Calculated properties

formula & symmetry & functional & volume [Å³/atom] & experimental value \\
\hline
cubic LaCoO3 & Pm-3m & r²SCAN & 10.9 & volume 11.15 Å³/atom (diffraction) \\
TaCoGe & Pnma, no. 62 & r²SCAN & 13.8 & - \\
MnP-type RhSb & - & PBE & 19.0 & volume 18.23 Å³/atom (diffraction) \\
Th4Pa3Ru3 & Cmcm & r²SCAN & 26.1 & - \\
wolframite-type iron(III) niobate & - & r²SCAN & 10.9 & volume 10.82 Å³/atom (diffraction) \\
PdBe$_3$B & P2$_1$3, no. 198 & r²SCAN & 9.3 & - \\
Cu$_2$Mg$_4$TiO$_8$ & I4/mmm, no. 139 & r2SCAN+rVV10 & 9.8 & - \\
MgFe2As2 & P-4m2 & r²SCAN & 19.9 & - \\
BaSr$_2$Zn$_3$Si$_3$ & P-6m2, no. 187 & r²SCAN & 24.9 & - \\
NaGd$_2$F$_7$ & Immm, no. 71 & PBE & 13.4 & - \\
LiSiON & R3m, no. 160 & HSE06 & 9.5 & - \\
AsCl$_7$ & R3m, no. 160 & PBE+D3 & 45.6 & - \\